Calculated properties

InGaS3 [P6_1, hexagonal], under an applied pressure of 1.5 GPa; HSE06; calculated smallest direct gap: 3.340 eV; vs measured: InGaS3 (P61) at ambient pressure: band gap 2.73 eV (imaging spectroscopic ellipsometry)
Ba2ScMoO6 [Fm-3m]; MACE-MPA-0 (machine-learned potential); lowest optical phonon at the zone centre (negative if imaginary): -105.8 cm⁻¹
Li2SiTeO6 [R3, rhombohedral]; PBEsol; mean electron mass: 0.65 m_e
ScMnPt2 [P4/mmm], -3.6% biaxial strain in the (001) plane, other dimensions held; PBEsol+DMFT; largest lasting moment of a d shell in the paramagnet: 3.476 μB; largest instantaneous moment of a d shell: 3.637 μB
wurtzite HgS [P63mc]; PET-MAD-S 1.6 (machine-learned potential) (remark: doubtful: it includes the strain energy of another functional's geometry); energy relative to the P3221 structure: 36.42 meV/atom
strontium lanthanum gallate (SrLaGaO4) [I4mm, tetragonal], at the lattice parameters of SrLaAlO4; HSE06; calculated smallest direct gap: 4.995 eV; hole mass (harmonic mean over directions): 0.811 m_e
L12-ordered CoPt3, tetrahedral spin order; PBEsol; mean distance to the nearest neighbour: 2.707 Å
ZrTiCoIn [P4mm, tetragonal]; PET-OMat-S (machine-learned potential); volume: 17.7 Å³/atom
N [P42/mnm]; PET-MAD-S 1.6+D3(BJ) (machine-learned potential); volume: 21.6 Å³/atom
Rb2SnH5F [I4mm], +0.75% uniaxial strain along [100]; PBEsol; mean electron mass: 0.51 m_e
Co3Ir3Al5Ge [Cmm2]; r2SCAN; density: 10.60 g/cm³; mean distance to the nearest neighbour: 2.484 Å; lattice constant a: 4.132 Å; lattice constant b: 12.39 Å; lattice constant c: 5.881 Å; mean distance from the Ir site to its 14 nearest neighbours: 2.738 Å
Ba3Ge4 [Immm, orthorhombic], under an applied pressure of 3 GPa; r2SCAN; density of states within about 0.2 eV of the Fermi level: 0.443 states/eV per atom
Fe3Cu5 [P2/m], at 8 GPa; PBEsol (remark: doubtful); volume: 10.9 Å³/atom
C7H8O2Te [P-1, triclinic]; rVV10; volume: 10.6 Å³/atom
Mo4Ag [I4/m, tetragonal]; r2SCAN; elastic constant C33: 340.7 GPa; elastic constant C44: 71.73 GPa; Poisson's ratio (Hill average): 0.376; longitudinal speed of sound in a polycrystal: 5.460 km/s; transverse speed of sound in a polycrystal: 2.433 km/s; elastic Debye temperature: 324.6 K
Zr3TaGa2 [P-3m1, trigonal]; r2SCAN; energy of formation: -0.44 eV/atom
CaVMnP2 [I-4m2]; rVV10 (remark: doubtful: it relaxed to a cell whose proportions differ from the given one's by over 8%); lowest optical phonon at the zone centre (negative if imaginary): 131.9 cm⁻¹
AgZn5 [Cmmm, orthorhombic], +2.4% biaxial strain parallel to (001); r2SCAN; longest distance from Zn to its first shell of neighbours: 2.877 Å; strain normal to the (001) plane: -3.394 %
LiMgAl4 [F-43m, cubic]; r2SCAN (remark: doubtful); density of states within about 0.2 eV of the Fermi level: 0.550 states/eV per atom
elemental sulfur (S) [R-3m, rhombohedral], under an applied pressure of 1.5 GPa; optB88-vdW; volume: 20.5 Å³/atom; vs measured: S (Fddd) at ambient pressure: volume 25.76 Å³/atom (298 K, diffraction)
RbCaVI2Cl4 [C2, monoclinic], antiferromagnetic order between adjacent (001) planes; HSE06; net moment: 0.00 μB/atom
TiSn2S2Se4 [P3m1, trigonal], under an applied pressure of 3 GPa; HSE06; calculated band gap: 0.52 eV
Sc3C [R-3c, rhombohedral]; r2SCAN (remark: doubtful: the average over energy may be far from the value at the Fermi level itself, and can even change the other way); density of states within about 0.2 eV of the Fermi level: 1.314 states/eV per atom
C4H3BrN2 [P21/c], at 6 GPa; r2SCAN+D4; calculated smallest direct gap: 3.265 eV
Al7AsSb6 [I-4m2, tetragonal]; PBEsol; volume: 28.2 Å³/atom
Cd6BeS3Te4 [R3m, rhombohedral]; HSE06; calculated smallest direct gap: 0.968 eV
ordered HfPtZn0.75Cd0.25 [P-1, triclinic], +2.4% biaxial strain parallel to (010); MACE-MPA-0 (machine-learned potential); volume: 18.1 Å³/atom
elemental tin (Sn) [R-3m, rhombohedral]; optB86b-vdW; volume: 27.2 Å³/atom; vs measured: Sn (I41/amd): volume 27.05 Å³/atom (diffraction)
Ti5CrN6 [C2/m, monoclinic]; HSE06 (remark: not the ground state); net moment: 0.25 μB/atom
SrMg2Pd [Cmcm, orthorhombic]; HSE06; calculated band gap: 0.00 eV
VWZr2C4 [R-3m, rhombohedral]; PBEsol+DMFT; largest lasting moment of a d shell in the paramagnet: 0.169 μB; largest instantaneous moment of a d shell: 1.735 μB; mass enhancement of the quasiparticles: 1.095
LaBi2 [Cmce, orthorhombic]; SevenNet-l3i5 (machine-learned potential); lowest optical phonon at the zone centre (negative if imaginary): 11.27 cm⁻¹